Calculated properties

ordered InGa0.5Al0.5O3 (P-6m2), -3% equibiaxial strain in (0001)
functional: GGA-PBE
theoretical bandgap: 1.84 eV

B3 ZnO, -2% equibiaxial strain in (111)
functional: HSE06@PBE
theoretical bandgap: 2.36 eV
observed: unstrained ZnO (zinc blende, F-43m): band gap 3.27 eV

HfSi2GeO8 (P-1), at 12 GPa
functional: r2SCANh
theoretical bandgap: 4.71 eV

K2PdPbO4 (I-4m2)
functional: GGA-PBE
theoretical bandgap: 0.00 eV

RuWN2 (P4/mmm), keeping the ZrWN2 lattice
functional: GGA-PBEsol
theoretical bandgap: 0.00 eV

Al3As2Sb (Imm2), uniaxial [100] strain of +1.6%
functional: GGA-PBE
theoretical bandgap: 1.11 eV

ordered Sn0.5Si0.5O2 (F222), -3% equibiaxial strain in (001)
functional: GGA-PBE
theoretical bandgap: 2.36 eV

4H-SiC, P63mc configuration 1 prior to optimization
functional: WC
theoretical bandgap: 2.15 eV
observed: band gap 3.23 eV (4H, 300 K)

Mn2PI (Cm)
functional: r²SCAN
remark: doubtful: so small a gap may close between the k-points
theoretical bandgap: 0.02 eV

MoNi2Sn (Fm-3m)
functional: GGA-PBE
theoretical bandgap: 0.00 eV

ordered MoSSe0.5Te0.5, 2D slab
functional: HSE
theoretical bandgap: 1.79 eV

MgI2, 2D slab, +1.6% in-plane uniaxial strain perpendicular to the shortest lattice vector, other dimensions fixed
functional: GGA-PBE
theoretical bandgap: 3.63 eV

TiSn3O8 (Immm), uniaxial [100] strain of -4.5%
functional: r²SCAN
theoretical bandgap: 2.66 eV

Ba5In4S7Te4 (Imm2), +2% (001) biaxial strain, out-of-plane dimension fixed
functional: GGA-PBEsol
theoretical bandgap: 1.04 eV
observed: unstrained Ba5In4S7Te4 (Imm2): band gap 2.13 eV (optical absorption edge)

ScNbMnCo (P4mm)
functional: LDA
theoretical bandgap: 0.00 eV

In3Na5O4 (Pmm2), uniaxial [010] strain of +0.5%
functional: r2SCAN+D3(BJ)
theoretical bandgap: 0.00 eV

Ba3Cd2As4 (C2/m), keeping the Ba3Zn2As4 lattice
functional: GGA-PBE
theoretical bandgap: 0.00 eV

In2AlGaAs3Sb (Amm2), Amm2 order with 100% unlike pairs
functional: HSE03
theoretical bandgap: 0.73 eV

SnPt2S6 (P-3m1)
functional: r2SCAN+rVV10
theoretical bandgap: 0.78 eV

AlGa (P4/mmm), at 4 GPa
functional: GGA-PBE
theoretical bandgap: 0.00 eV

ordered Mg0.4Zn0.6S0.2Te0.8 (Cm)
functional: GGA-PBE
theoretical bandgap: 1.49 eV

ordered HgSe0.4Te0.6 (R3m), +2% equibiaxial strain in (001)
functional: GGA-PBEsol
theoretical bandgap: 0.00 eV

ZnNiB (Pmn21)
functional: GGA-PBE
theoretical bandgap: 0.00 eV

ordered Cs0.5Rb0.5SrCl3 (Amm2), -0.5% equibiaxial strain in (001)
functional: HSE06@PBE
theoretical bandgap: 6.63 eV